According to PBEsol, NbC [#71] has a cell volume per atom of 11.0 Å^3/atom. In experiments on NbC (Fm-3m), the volume is 11.16 Å³/atom (diffraction).
At the PBEsol level, CsRbPt3S4 [#42] shows a cell volume per atom of 25.7 Å^3/atom.
At the Stillinger-Weber (force field) level, ordered CdSe0.8Te0.2 [#22] shows a cell volume per atom of 28.9 Å^3/atom.
According to r2SCAN, RuCoAl4 [#139] has a cell volume per atom of 15.8 Å^3/atom.
According to MACE-MPA-0 (machine-learned potential), Hf2TiSnO8 [#3] has a cell volume per atom of 13.6 Å^3/atom.
According to PBEsol, GaAl2P2As [Imm2] has a cell volume per atom of 21.1 Å^3/atom.
According to r2SCAN, Ag2In3 [#164] has a cell volume per atom of 22.9 Å^3/atom.
At the PBE level, SnSi2O6 [#5] shows a cell volume per atom of 14.8 Å^3/atom.